* Sb₂WO₆ (Aea2, no. 41): r2SCAN meta-GGA (remark: doubtful: it includes the strain energy of another functional's geometry) formation energy -1.82 eV per atom
* VTaO₅ (Pnma, no. 62), under biaxial strain of -1.2% in the (001) plane: PET-OMat-S+D3(BJ) (machine-learned potential) energy relative to the unstrained cell 2.338 meV/atom, mean in-plane stress, positive in tension -1.845 GPa
* TaYO₄ (P4̄m2, no. 115): DFT (PBE) (remark: doubtful) electron effective mass 0.70 electron masses
* LuCsS₂O₈ (C2/m, no. 12): r2SCAN meta-GGA electron effective mass 0.56 electron masses
* Sb₂O₃ (Pccn, no. 56): PBE+D3(BJ) computed band gap 1.97 eV; vs expt.: band gap = 3.32 eV (powder, UV-Vis diffuse reflectance)
* Al₂TeSe (R3m, no. 160): PBE+D3(BJ) volume 27.4 Å³ per atom
* NbTaO₅ (Pm, no. 6), -2.25% strain along [100], no Poisson relaxation: DFT (PBE) computed smallest direct gap 2.410 eV
* Al₁₁Ta₂Ti₃ (P4mm, no. 99): PET-OMAD-S (machine-learned potential) formation energy -0.35 eV per atom
* PbSi₃C₄ (P3m1, no. 156): PET-OMat-S+D3(BJ) (machine-learned potential) shear modulus (Hill average) 123.5 GPa, Young's modulus (Hill average) 298.2 GPa, elastic constant C11 345.6 GPa, elastic constant C12 82.10 GPa, elastic constant C13 62.58 GPa, elastic constant C33 425.5 GPa
* hcp Y (P6₃/mmc, no. 194): r2SCAN meta-GGA (remark: without LO-TO splitting) highest zone-center phonon 159 cm⁻¹
* Ni₃PdSi₄ (Pm, no. 6), ε_[100] = +1%, uniaxial: DFT (PBE) lattice constant a 5.365 Å, lattice constant b 3.348 Å, lattice constant c 5.794 Å, density 6.299 g/cm³, mean distance to the nearest neighbour 2.325 Å, shortest distance from Ni to its first shell of neighbours 2.264 Å
* Ga₅In₃Se₈, sheet, biaxial strain ε_∥ = +1%: HSE06@PBE electron affinity 3.66 eV
* Na₃SI (Pm3̄m, no. 221), initial space group R32: PW91 volume 30.4 Å³ per atom
* Al₃CuNi₃Fe (P4mm, no. 99): DFT (PBE) formation energy -0.44 eV per atom
* Ti₂N₂ClBr (Pmm2, no. 25): HSE06 hybrid DFT computed smallest direct gap 1.581 eV
* AgLiBaGeSe₄ (I4̄, no. 82), ε_[001] = +3%, uniaxial: r2SCAN meta-GGA volume 26.7 Å³ per atom
* TiAl₂BaO₆ (R32, no. 155): SevenNet-l3i5+D3(BJ) (machine-learned potential) volume 10.7 Å³ per atom
* In₂AsSb (P3m1, no. 156), ε_[0001] = +3%, uniaxial: DFT (PBE) lattice constant a 4.484 Å, lattice constant c 7.646 Å, density 5.317 g/cm³, mean distance to the nearest neighbour 2.750 Å, shortest distance from As to its first shell of neighbours 2.721 Å, longest distance from As to its first shell of neighbours 2.737 Å
* rhombohedral FeBiO₃ (R3c, no. 161), external pressure of 5 GPa: DFT (PBEsol) largest spin moment on one atom 3.319 μB; vs expt.: FeBiO3 (R3c) at ambient pressure: ordered moment = 3.75 μB (for Fe)
* Sn₄Ir₃Fe (R3, no. 146), under biaxial strain of +1.6% in the (0001) plane: MACE-MPA-0 (machine-learned potential) (remark: not the ground state) volume 17.5 Å³ per atom
* SnZnNb₆ (Pm3̄, no. 200): MACE-MPA-0 (machine-learned potential) volume 18.2 Å³ per atom
* PtTe2, sheet: revPBE computed smallest direct gap 1.009 eV
* CoRuSi₄ (P4/mmm, no. 123), external pressure of 12 GPa: DFT (PBE) change in volume -5.815 %
* GeBiSbTe4, sheet, +0.75% uniaxial strain along a shortest lattice vector: PET-MAD-S 1.6 (machine-learned potential) energy relative to the unstrained cell 0.281 meV/atom, uniaxial stress, positive in tension 0.523 N/m